Simulation summary

Formula; Symmetry; System; Method; Result; experimental value
In3GaAlP5; Imm2; +3.6% shear strain between [100] and [010]; SevenNet-0 (machine-learned potential); "strain energy 2.381 meV atom⁻¹; shear stress 0.882 GPa"; -
rutile GeO2; P42/mnm; -; MACE-MPA-0+D3(BJ) (machine-learned potential); "elastic stiffness constant C44 143.8 GPa; VRH Poisson's ratio 0.242; v_L (polycrystal) 8.069 km s⁻¹; aggregate shear-wave velocity V_S 4.707 km s⁻¹; θ_D from elastic constants 732.3 K"; C44 = 161.5 GPa (single crystal, ultrasonics), Poisson's ratio = 0.256 (rutile, 293 K, Hill average of single-crystal elastic constants, ultrasonic pulse), longitudinal speed of sound = 8.56 km/s (rutile, 298 K), transverse speed of sound = 4.85 km/s (rutile, polycrystal), Debye temperature = 870 K (tetragonal)